Calculated properties

Formula  Space group  System  Functional  Remark  E_form [eV per atom]  measured
Na2Zn3(SeO3)4  C2/c  -  optB88-vdW  -  -1.33  -
Cr2 O8 Sr3  R-3m, #166  -  BLYP  -  -2.66  -
monoclinic CrS  -  -  RPBE  -  -0.50  formation enthalpy = -155.65 kJ/mol (monoclinic, 298 K)
hexagonal La2O3  -  -  HSEsol  -  -3.59  formation enthalpy = -1800 kJ/mol (298 K)
O3 Se1 Zn1  Pbca, #61  -  PBEsol  -  -1.13  O3 Se1 Zn1 (phase not stated): formation enthalpy = -155.9 kcal/mol (298 K)
B4 Mn3  Immm, #71  on the r2SCAN structure  RPA  from α-Mn  -0.35  formation enthalpy = -236.4 kJ/mol (orthorhombic, 298 K)
Heusler Co2TiAl  Fm-3m  -  revPBE+D3  -  -0.68  formation enthalpy = -220 kJ/mol (powder, 298 K, high-temperature direct synthesis calorimetry)
A15 Nb3Pb  Pm-3n, #223  -  revTPSS  -  0.05  formation enthalpy = -41.6 kJ/mol, or -0.1078 eV/atom (high-temperature direct synthesis calorimetry)
ScAlO3 perovskite  -  -  RPBE  -  -3.03  -
zinc-blende HgSe  F-43m, #216  -  revTPSS  -  -0.17  formation enthalpy = -10.4 kcal/mol (298 K)
portlandite Ca(OH)2  -  -  LAK  -  -2.06  formation enthalpy = -987 kJ/mol (298 K)
tetragonal Nb5Ge3  -  -  HSE06+D3  -  -0.69  -
Na2In2GeS6  Cc  -  PBE0  -  -0.88  -
B1 Cr1  Cmcm, #63  -  LAK  -  -0.28  formation enthalpy = -75.31 kJ/mol (298 K)
In3 Ru1  P42/mnm, #136  -  r2SCAN+D3  -  -0.23  -
beta-GeS2  -  -  r2SCAN0  -  -0.44  formation enthalpy = -125 kJ/mol (at 298 K, by fluorine bomb calorimetry)